compound	symmetry	system	theory	remark	result	experiment
Cs2HgSe2	I4/mmm	-	DFT-LDA	-	computed direct gap Eg,dir 1.627 eV	Cs2HgSe2 (Pbam): optical gap = 2.9 eV (powder, diffuse reflectance onset)
montroydite (mercury(II) oxide)	Pnma	+2% biaxial strain in the (001) plane	HSE06+D3	-	computed direct gap Eg,dir 2.993 eV; elastic strain energy 2.960 meV atom⁻¹; average in-plane normal stress (+ tensile, − compressive) 1.534 GPa	-
ordered Cd0.5Zn0.5S0.625Se0.375	P3m1	on the lattice of Mg4Zn4S5Se3	HSE06 hybrid DFT	-	computed direct gap Eg,dir 1.740 eV	-
Bi2Ge2O7	C2/m	-	r2SCAN meta-GGA	-	computed direct gap Eg,dir 2.430 eV	-
Ba2GaO3Cl	P4/nmm	-	GW (G₀W₀@PBEsol)	-	computed direct gap Eg,dir 3.704 eV	-
LiAuO2	Cmcm	-	vdW-DF2	-	computed direct gap Eg,dir 1.040 eV	-
La2NbAsO8	I-4m2	+2% biaxial strain in the (100) plane	GW (G₀W₀@HSE06)	-	computed direct gap Eg,dir 7.070 eV	-
Sr2Cu2MgO2Se2	I4/mmm	-	r2SCAN meta-GGA	-	computed direct gap Eg,dir 1.714 eV	-
ordered In0.2Ga0.4Al0.4As	Imm2	-	MS-PBEl	-	computed direct gap Eg,dir 1.008 eV	-
Mg2Be3S4Se	Imm2	-	HSE06 hybrid DFT	-	computed direct gap Eg,dir 3.628 eV	-
KPtO6I	P312	+1.5% biaxial strain in the (11-20) plane	r2SCAN meta-GGA	-	computed direct gap Eg,dir 2.594 eV	-
LiTlRuH6	P312	-	GGA-PBEsol	-	computed direct gap Eg,dir 1.536 eV	-
aluminum monoxycarbide	P-4m2	+2% biaxial strain in the (001) plane, other dimensions held	RS-DDH	-	computed direct gap Eg,dir 2.663 eV	-
cesium lead chloride	R-3c	on the lattice of CsPbBr3	DD-RSH-CAM	-	computed direct gap Eg,dir 4.360 eV	-
RaAuSeF	P4/nmm	-1.5% biaxial strain in the (110) plane, other dimensions held	DFT-LDA	doubtful: the gap is so narrow that the bands may be crossed or inverted	computed direct gap Eg,dir 0.074 eV	-
K2CsOBr	P4/mmm	-	HSE06 hybrid DFT	-	computed direct gap Eg,dir 1.563 eV	-